{"compound": "AlRbSe2", "space_group": "R-3m", "method": "r²SCAN", "harmonic mean of the directional hole effective masses [mₑ]": 0.573}
{"compound": "BaAgZnIn", "space_group": "R3m", "method": "PET-OMAD-S (machine-learned potential)", "atomic volume [Å³ per atom]": 27.3}
{"compound": "Al3As2CuS2", "space_group": "P-4m2", "method": "MACE-MPA-0 (machine-learned potential)", "remark": "without LO-TO splitting", "maximum zone-center phonon frequency (no LO-TO splitting) [1/cm]": 392}
{"compound": "CdHfN2", "space_group": "R-3m", "system": "-1.6% biaxial strain parallel to (0001)", "method": "PBEsol", "energy relative to the unstrained structure [meV/atom]": 8.932, "mean in-plane stress (negative in compression) [GPa]": -7.316}
{"compound": "Cu4LaPt", "space_group": "F-43m", "method": "WC", "average DOS within approximately ±0.2 eV of the Fermi level [states/eV per atom]": 0.517}
{"compound": "CuMo4Pt3", "space_group": "Cmm2", "system": "lattice fixed to that of Mo4Pt3Ag", "method": "PBEsol", "EPC constant λ": 0.409, "electron MFP at 300 K [nm]": 4.577}
{"compound": "HfO8P2Sr", "space_group": "P-3", "method": "SevenNet-l3i5 (machine-learned potential)", "E_form [eV/atom]": -2.86}
{"compound": "GeSi5", "space_group": "I-4m2", "system": "at 3 GPa", "method": "LDA", "calculated smallest valence-to-conduction band gap at the same k-point [eV]": 0.423}
{"compound": "BaCu3", "space_group": "R-3m", "system": "lattice fixed to that of BaPt3", "method": "r²SCAN", "average DOS within approximately ±0.2 eV of the Fermi level [states/eV per atom]": 0.445, "intraband plasma frequency ω_p (isotropic average) [eV]": 4.389, "in-plane Drude plasma frequency [eV]": 5.027, "intraband plasma energy for polarisation parallel to the c axis [eV]": 2.689, "orientation-averaged ρλ product [10⁻¹⁶ Ω m²]": 17.58, "in-plane ρ_0 × λ (⊥ c) [10⁻¹⁶ Ω m²]": 13.99}
{"compound": "S2Se4SnTiZr", "space_group": "Cm", "method": "r²SCAN", "remark": "doubtful: it includes the strain energy of another functional's geometry", "E_form [eV/atom]": -1.11}
{"compound": "MgAl5", "space_group": "P-6m2", "method": "PBEsol", "bulk resistivity at room temperature [μΩ cm]": 5.0}
{"compound": "Cu3Au-type Ir3Ti", "system": "5 GPa", "expt.": "Ir3Ti (AuCu3 type, Pm-3m) at ambient pressure: a = 3.85 Å", "method": "r²SCAN", "cell parameter a [Å]": 3.832, "volumetric mass density [g/cm³]": 18.44, "nearest-neighbor distance averaged over all atoms [Å]": 2.709, "minimum first-shell coordination distance d_min of Ti [Å]": 2.709, "first-shell Ti bond distance (max.) [Å]": 2.709, "volume change [%]": -1.501}
{"compound": "pyrochlore lutetium titanate", "system": "6 GPa", "method": "WC", "calculated electronic band gap [eV]": 2.60}
{"compound": "LiMg3O4Rb", "space_group": "Cm", "method": "PBEsol", "G_H [GPa]": 46.01, "VRH-averaged elastic modulus E [GPa]": 115.7, "Voigt-Reuss-Hill Poisson ratio ν_VRH": 0.257, "longitudinal acoustic velocity (polycrystalline average) [km s⁻¹]": 6.485, "polycrystalline shear wave velocity [km s⁻¹]": 3.709}
{"compound": "AuCoS2", "space_group": "P6_3/mmc", "method": "PBEsol", "atomic volume [Å³ per atom]": 16.3}
{"compound": "silicon carbide (SiC)", "space_group": "P3m1", "system": "-1.5% uniaxial strain parallel to [11-20]", "expt.": "unstrained SiC (R3m): volume = 10.33 Å³/atom (diffraction)", "method": "PBEsol", "atomic volume [Å³ per atom]": 10.2}
{"compound": "AgCa3Sn2", "space_group": "P4/mmm", "method": "HSE06", "calculated electronic band gap [eV]": 0.00}
{"compound": "IrSbTe", "space_group": "Pca2_1", "method": "mBJ", "calculated smallest valence-to-conduction band gap at the same k-point [eV]": 1.090}
{"compound": "HfSn2O6", "space_group": "P-31m", "method": "PBEsol", "remark": "without LO-TO splitting", "maximum zone-center phonon frequency (no LO-TO splitting) [1/cm]": 705}
{"compound": "InAl2N3", "space_group": "P-3m1", "method": "WC", "atomic volume [Å³ per atom]": 9.7}
{"compound": "AlBr5Cs2", "space_group": "P4/mmm", "method": "SCAN", "E_form [eV/atom]": -1.79}
{"compound": "Ga5InPSb5", "space_group": "Pmm2", "method": "r²SCAN", "calculated electronic band gap [eV]": 0.26}
{"compound": "In2NPSc4Y2", "space_group": "I4/mmm", "method": "LDA", "remark": "doubtful: the cell and its end members may not have kept one structure", "energy of mixing ΔE_mix (reference states: YSc2InN and YSc2InP, both in space group P4/mmm) [meV/atom]": -7.521}
{"compound": "Mg5STe4", "space_group": "Imm2", "method": "LDA", "electron effective mass [mₑ]": 0.20}
{"compound": "AlZn2", "space_group": "I4/mmm", "method": "SevenNet-0 (machine-learned potential)", "remark": "doubtful: it relaxed to a cell whose proportions differ from the given one's by over 8%; without LO-TO splitting", "maximum zone-center phonon frequency (no LO-TO splitting) [1/cm]": 214}
{"compound": "CoMgMnNi", "space_group": "F-43m", "method": "PBEsol", "E_form [eV/atom]": 0.05}
{"compound": "O4Sc4Ti", "space_group": "I4/m", "method": "PBEsol", "frequency of the lowest Γ-point optical mode (negative values denote imaginary frequencies) [1/cm]": 179.8, "phonon contribution to the basal-plane electrical resistivity at 300 K [μΩ cm]": 48.46, "c-axis resistivity due to electron-phonon scattering at 300 K [μΩ cm]": 109.4, "EPC constant λ": 0.619, "electron MFP at 300 K [nm]": 2.548}
{"compound": "AuSbSr", "space_group": "P6_3/mmc", "expt.": "volume = 27.40 Å³/atom (diffraction)", "method": "HISS", "atomic volume [Å³ per atom]": 28.1}
{"compound": "Mn3Nb2Sc", "space_group": "P4/mmm", "method": "LDA", "net magnetic moment μ [μ_B/atom]": 0.38}
{"compound": "AsCsF6Rb2", "space_group": "R3", "system": "lattice fixed to that of CsRb2SbF6", "method": "HSE06", "remark": "without LO-TO splitting", "maximum zone-center phonon frequency (no LO-TO splitting) [1/cm]": 516}
{"compound": "BiSb2Sr2", "space_group": "Immm", "system": "lattice fixed to that of Ba2BiSb2", "method": "HSE06", "average DOS within approximately ±0.2 eV of the Fermi level [states/eV per atom]": 0.356}
{"compound": "CdMg2O4Zn", "space_group": "R-3m", "method": "HSE06", "calculated smallest valence-to-conduction band gap at the same k-point [eV]": 3.415}